GGA-PBEsol gives AlTiNbO6 in Cc a theoretical widest gap near the Fermi level of 3.159 eV and a theoretical gap between filled and empty levels of 3.159 eV.
DD-r2SCANH gives CdMgSSe in #8 a theoretical widest gap near the Fermi level of 3.344 eV and a theoretical gap between filled and empty levels of 3.344 eV.
HSE predicts that Al-site Zn (site 2 of 2) in indium gallium aluminum antimonide InGaAlSb3 in #6 (on 1 of 4 sublattice sites) has a theoretical widest gap near the Fermi level of 0.747 eV and a theoretical gap between filled and empty levels of 0.000 eV.
DD-r2SCANH predicts that Fe2ZrO5 in Cmcm has a theoretical widest gap near the Fermi level of 2.882 eV, a theoretical gap between filled and empty levels of 2.882 eV and a largest spin moment on one atom of 4.064 μB.
In the lab, undoped SiC (15R, R3m) shows a band gap of 3.0 eV (indirect). LDA predicts that Bi substituting for Si (site 3 of 5) in 15R-SiC in R3m (1 in 20) has a theoretical widest gap near the Fermi level of 1.530 eV and a theoretical gap between filled and empty levels of 0.000 eV.
optB88-vdW predicts that a neutral Cu interstitial defect in F2MnO6S2 in #147 (33 atoms per supercell) has a theoretical widest gap near the Fermi level of 1.632 eV and a theoretical gap between filled and empty levels of 0.653 eV.
DD-RSH-CAM gives Na substituting for K in FrKCl2 in R-3m (1 in 7) a theoretical widest gap near the Fermi level of 8.110 eV and a theoretical gap between filled and empty levels of 8.110 eV.
When undoped GeHg2Te4 (I-4) is measured, the band gap is 0.4 eV (polycrystal, Goldsmid-Sharp estimate from the measured Seebeck maximum). r²SCAN predicts that Hg-site Al (site 2 of 2) in GeHg2Te4 in #82 (on 1 of 10 sublattice sites) has a theoretical widest gap near the Fermi level of 0.460 eV and a theoretical gap between filled and empty levels of 0.000 eV.
r²SCAN gives the scandium indium gallium nitride ScIn2Ga3N6 in #156 a theoretical widest gap near the Fermi level of 0.909 eV and a theoretical gap between filled and empty levels of 0.909 eV.
HSE gives Sn-site Al in Sb2SnTe4 in #166 (on 1 of 4 sublattice sites) a theoretical widest gap near the Fermi level of 0.261 eV and a theoretical gap between filled and empty levels of 0.000 eV.
sX-LDA gives MnC6N6H8O2 in #12 a theoretical widest gap near the Fermi level of 5.474 eV, a theoretical gap between filled and empty levels of 5.474 eV and a largest spin moment on one atom of 4.688 μB.
GGA-PBEsol gives Cl-site S (4-fold site) in ordered Rb0.5Li0.5Cl in #63 (on 1 of 24 sublattice sites) a theoretical widest gap near the Fermi level of 3.710 eV and a theoretical gap between filled and empty levels of 0.365 eV.
MVS gives S substituting for O (site 3 of 3) in LaFe3B4O12 in R32 (4.17% S) (remark: not the ground state) a theoretical widest gap near the Fermi level of 1.271 eV and a theoretical gap between filled and empty levels of 1.271 eV.
HSE gives Te-site Br (next to 3 K, 1 Sc and 2 Y) in potassium yttrium scandium telluride K2YScTe4 in #10 (on 1 of 16 sublattice sites) a theoretical widest gap near the Fermi level of 1.824 eV and a theoretical gap between filled and empty levels of 0.000 eV.
Experiment gives undoped TeO2 (P43212) a band gap of 3.69 eV (powder, 295 K, diffuse reflectance). HSE predicts that Fe substituting for Te in α-TeO2 in P41212 (1 in 16) has a theoretical widest gap near the Fermi level of 1.334 eV, a theoretical gap between filled and empty levels of 1.334 eV, a net spin moment of the cell of 4 μB and a largest spin moment on one atom of 3.246 μB.
HSE gives a neutral O vacancy defect (site 1 of 2) in calcium zinc oxide Ca2ZnO3 in #71 (30 atoms per supercell) a theoretical widest gap near the Fermi level of 2.311 eV and a theoretical gap between filled and empty levels of 1.561 eV.
When undoped O3SnZn (R3c) is measured, the band gap is 3.4 eV. LDA predicts that Sn-site Au in LiNbO3-type O3SnZn in #161 (on 1 of 8 sublattice sites) has a theoretical widest gap near the Fermi level of 1.231 eV and a theoretical gap between filled and empty levels of 0.000 eV.
HSE gives the zinc tantalum nitride ZnTa2N4 in #227 a theoretical widest gap near the Fermi level of 1.058 eV and a theoretical gap between filled and empty levels of 1.058 eV.
AK13 gives the cesium cadmium nickel fluoride Cs2CdNiF6 in #225 (remark: not the ground state) a theoretical widest gap near the Fermi level of 2.821 eV and a theoretical gap between filled and empty levels of 2.821 eV.
GGA-PBEsol predicts that a neutral S vacancy defect in S2SeTeZn4 in #115 (32 atoms per supercell) has a theoretical widest gap near the Fermi level of 1.218 eV and a theoretical gap between filled and empty levels of 1.218 eV.
In experiments on undoped Ag2CdS4Si (Pmn21), the band gap is 2.56 eV (powder, diffuse reflectance). r2SCAN+rVV10 gives Si-site Sb in wurtz-stannite Ag2CdS4Si (on 1 of 4 sublattice sites) a theoretical widest gap near the Fermi level of 0.779 eV and a theoretical gap between filled and empty levels of 0.316 eV.
DD-r2SCANH gives Si substituting for P in Sr2PAt in R-3m (1 in 7) (remark: doubtful) a theoretical widest gap near the Fermi level of 1.451 eV.
DD-r2SCANH predicts that Sc-site Lu (site 1 of 2) in yttrium scandium indium nitride YSc4In2N7 in #12 (12.5% Lu doping) has a theoretical widest gap near the Fermi level of 2.024 eV and a theoretical gap between filled and empty levels of 2.024 eV.
Experimentally, undoped AgBr (Fm-3m) has a band gap of 2.5 eV (powder, UV-vis diffuse reflectance). GGA-PBEsol gives a neutral Cu interstitial defect in rock-salt AgBr (32 atoms per supercell) a theoretical widest gap near the Fermi level of 0.295 eV and a theoretical gap between filled and empty levels of 0.000 eV.
DD-PBE0 gives a neutral Cd-on-Sn antisite defect in cadmium tin oxide Cd2SnO4 in #12 (28 atoms per supercell) (remark: doubtful: the moment doesn't fit the electron count, so bands are partly filled on this k-mesh) a theoretical widest gap near the Fermi level of 1.181 eV, a theoretical gap between filled and empty levels of 0.000 eV, a net spin moment of the cell of 1 μB and a largest spin moment on one atom of 0.154 μB.
LDA gives a neutral Si-on-C antisite defect (next to 4 Si) in C3Si2Ti in #156 (54 atoms per supercell) a theoretical widest gap near the Fermi level of 0.640 eV and a theoretical gap between filled and empty levels of 0.640 eV.
OFR2 predicts that the cesium copper zinc selenide CsCuZnSe2 in #67 has a theoretical widest gap near the Fermi level of 2.087 eV and a theoretical gap between filled and empty levels of 2.087 eV.
Experiment gives GeMgO3 (Pbca) an optical gap of 5.68 eV (polycrystal, 295 K, diffuse reflectance). DD-r2SCANH gives CaIrO3-type GeMgO3 a theoretical widest gap near the Fermi level of 5.990 eV and a theoretical gap between filled and empty levels of 5.990 eV.
As measured, InSe (P-6m2) has a band gap of 1.31 eV (4 K, near-band-edge photoluminescence peak). HISS gives ε-InSe a theoretical widest gap near the Fermi level of 1.474 eV and a theoretical gap between filled and empty levels of 1.474 eV.
AM05 predicts that neutral interstitial Te in ordered ZnS0.25Te0.75 in #38 (32 atoms per supercell) has a theoretical widest gap near the Fermi level of 0.951 eV and a theoretical gap between filled and empty levels of 0.951 eV.
PBEsol+D3(BJ) gives S-site As in AgBaNaS4Sn in #82 (25% As doping) a theoretical widest gap near the Fermi level of 0.925 eV and a theoretical gap between filled and empty levels of 0.000 eV.
r²SCAN gives MgPb3Se2Te2 in #160 a theoretical widest gap near the Fermi level of 0.839 eV and a theoretical gap between filled and empty levels of 0.839 eV.